Simulation summary

According to r²SCAN, Mg2Be3S4Se [Imm2] has a heat of formation of -1.27 eV/atom. At the GGA-PBEsol level, Sr2CdSe2F2 [P-4m2] (remark: without LO-TO splitting) shows a maximum zone-center phonon frequency (no LO-TO splitting) of 299 cm-1. At the MACE-MPA-0 (machine-learned potential) level, Nb3TiCN2 [Immm] shows a heat of formation of -0.93 eV/atom. According to r²SCAN, AlCo₂Ge₂ [P3̄m1] (biaxial ε∥ = -2%, (0001) plane) has a computed bandgap energy of 0.00 eV. According to LDA, B₃GaAs₄ [P3m1] (lattice parameters set to B₃GaP₄ values) has a computed bandgap energy of 0.00 eV. According to r²SCAN+D3(BJ), α-zinc diphosphide (sheared by +4.5% between the [001] and [100] axes) has an ε∞ (isotropic average) of 9.059 and a mean long-wavelength refractive index of 3.010. In experiments on unstrained ZnP2 (P41212), the refractive index is 3.28 (single crystal, at 632.8 nm, in the basal plane, 293 K). According to HISS+SOC, ordered Sr₀.₅Ca₀.₅Mg [C2/m] has a computed bandgap energy of 0.00 eV. At the PET-OMat-S (machine-learned potential) level, Cd5Hg2S6Se [Imm2] (+2% uniaxial strain along [100]) shows a strain energy per atom of 1.568 meV/atom and a uniaxial tensile stress (negative in compression) of 0.935 GPa. At the HSE level, Na2RuBr6 [R-3] (remark: doubtful) shows a computed bandgap energy of 1.50 eV. According to HSE, Be3Hg2ZnS6 [P3m1] (-3.6% biaxial strain in the (0001) plane) has a computed bandgap energy of 0.59 eV. At the LDA+SOC level, TlKGeCl₆ [F4̄3m] (lattice parameters set to CsKGeCl₆ values) (remark: without LO-TO splitting) shows a maximum zone-center phonon frequency (no LO-TO splitting) of 305 cm-1. According to HSE, PbVO₂ [R3̄m] (-1% uniaxial deformation along [112̄0]) has a computed bandgap energy of 0.00 eV. According to HSE, Ni₂V [Immm] (lattice parameters set to MoNi₂ values) has an electronic DOS in a window of about ±0.2 eV centered on the Fermi energy of 0.691 states/eV per atom and an average vF of 4.498 10⁵ m/s. According to HSE, stannite-type InZn₂CuS₄ (+2.4% uniaxial deformation along [110]) has an a of 5.554 Å, a lattice parameter c of 10.86 Å, a ρ of 4.339 g/cc, a mean distance to the closest neighbouring atom of 2.364 Å, a shortest bond length from In to its first coordination sphere of 2.470 Å and a largest In–ligand distance in the first coordination shell of 2.477 Å. At the GGA-PBEsol level, CaMgTl2BrCl5 [P1] shows a compression modulus of 31 GPa. According to LDA, SnSrBa [F4̄3m] has a heat of formation of -0.60 eV/atom. According to PBEsol+SOC, AlNiCo₂ [P4/mmm] (remark: doubtful: it includes the strain energy of another functional's geometry) has an energy of mixing ΔE_mix (reference states: Ni₃Al and Co₃Al, both in space group Pm3̄m) of 3.768 meV/atom. According to MS-PBEl, FeGeF₆ [R3̄] has a largest single-site spin moment (m_max) of 3.736 μ_B. According to r²SCAN+SOC, SrAg [R-3m] has a computed bandgap energy of 0.00 eV. At the HISS level, AcCsTeSe [R3m] (-0.5% uniaxial deformation along [112̄0]) shows a computed smallest direct gap of 3.272 eV. At the HSE12 level, PbLaO₂Cl [P2₁/m] shows a computed bandgap energy of 4.56 eV. At the HSE level, AlNbO4 [I-4m2] (+2% biaxial strain in the (001) plane, other dimensions held) shows a computed bandgap energy of 3.11 eV. At the GGA-PBEsol level, SnCuRh₂ [P4/mmm] shows a Debye characteristic temperature from elastic data of 333.2 K. According to PET-OMat-S (machine-learned potential), Mg3ZnS2SeTe [Pm] has a vt (polycrystal) of 2.339 km s⁻¹ and a Debye characteristic temperature from elastic data of 264.8 K.